Simulation summary

| Crystal | Space group | System | Method | Volume [Å³ per atom] | observed |
|---|---|---|---|---|---|
| Pb₂HgS₃ | I4/mmm | - | r2SCAN meta-GGA | 25.5 | - |
| Sr₂HfNiO₆ | P4/mmm | - | r2SCAN meta-GGA | 12.5 | - |
| Mo₂VReTe₈ | Imm2 | +1% biaxial strain in the (010) plane | r2SCAN+rVV10 | 25.9 | - |
| ZnPbO₃ | R32 | - | DFT-LDA | 12.1 | - |
| Mg₂CoCuN₂ | Pmmm | - | PET-OMat-S (machine-learned potential) | 12.3 | - |
| ScRh4Al3 | R-3m | - | DFT (PBEsol) | 13.8 | - |
| zirconium monosulfide | P4/nmm | - | HSE06 hybrid DFT | 17.7 | volume = 19.88 Å³/atom (diffraction) |
| Y6Ru4ZnCd | P4/mmm | -0.75% uniaxial strain along [001] | r2SCAN meta-GGA | 21.1 | - |